Simulation summary

Mg3MnO4 in Cmmm, on the lattice of Mg3CuO4 by HSE => theoretical band gap 3.56 eV
YGeTaO6 in P42nm by GGA-PBEsol => lowest optical phonon at the zone centre (negative if imaginary) 49.41 cm⁻¹, mean electronic relative permittivity 4.797, long-wavelength refractive index (mean over directions) 2.190, birefringence (extraordinary less ordinary index) 0.080
Pb2CuReO6 in Fm-3m by r²SCAN => density of states within about 0.2 eV of the Fermi level 0.511 states/eV per atom, spin polarisation near the Fermi level -18.36 %, largest spin moment on one atom 0.330 μB
Ta5Cr3 in P4/mmm by GGA-PBEsol => elastic constant C33 348.9 GPa, elastic constant C44 35.65 GPa, Poisson's ratio (Hill average) 0.394, longitudinal speed of sound in a polycrystal 4.512 km/s, transverse speed of sound in a polycrystal 1.888 km/s, elastic Debye temperature 256.6 K
Pt4NiAl2Ge3 in Amm2 by GGA-PBEsol => density of states within about 0.2 eV of the Fermi level 0.395 states/eV per atom
C4H8N2O4 in C2/m, at 8 GPa by rVV10 => volume 7.5 Å³ per atom [measured: C4H8N2O4 (C2/m) at ambient pressure: volume 9.35 Å³/atom (diffraction)]
kotulskite (palladium monotelluride) in P63/mmc by PET-OMAD-S (machine-learned potential) => elastic constant C44 24.52 GPa, Poisson's ratio (Hill average) 0.397, longitudinal speed of sound in a polycrystal 3.917 km/s, transverse speed of sound in a polycrystal 1.617 km/s, elastic Debye temperature 197.1 K [measured: Debye temperature 213 K (NiAs-type hexagonal, single crystal, calorimetric, low-temperature specific heat)]
Mn4Co8Sn3Si in R-3m by GGA-PBEsol => volume 12.3 Å³ per atom
arsenic (As) in R-3m by HSE06+D3(BJ) => density of states within about 0.2 eV of the Fermi level 0.114 states/eV per atom
Mo3AlC2 MAX phase by PET-OMat-S (machine-learned potential) => elastic constant C44 121.3 GPa, Poisson's ratio (Hill average) 0.287, longitudinal speed of sound in a polycrystal 6.798 km/s, transverse speed of sound in a polycrystal 3.716 km/s, elastic Debye temperature 532.8 K
SnGe11 in C222, -1.5% biaxial strain in the (010) plane, other dimensions held by r²SCAN => energy relative to the unstrained cell 6.073 meV/atom, mean in-plane stress, positive in tension -2.686 GPa
Mn12Si5 in R32 by GGA-PBEsol => volume 11.2 Å³ per atom
SnPb5SeTe5 in Cm by PET-OMAD-S (machine-learned potential) => shear modulus (Hill average) 20.33 GPa, Young's modulus (Hill average) 52.44 GPa, Poisson's ratio (Hill average) 0.290, longitudinal speed of sound in a polycrystal 2.921 km/s, transverse speed of sound in a polycrystal 1.589 km/s, elastic Debye temperature 165.9 K
Cu3MnSe2S2 in Cmm2 by optB88-vdW => volume 20.6 Å³ per atom
V2Pd2GeSi in Pmc21 by GGA-PBEsol => lowest optical phonon at the zone centre (negative if imaginary) 97.08 cm⁻¹
Pb2SnSTeSe in Cm by GGA-PBEsol => energy of formation -0.44 eV per atom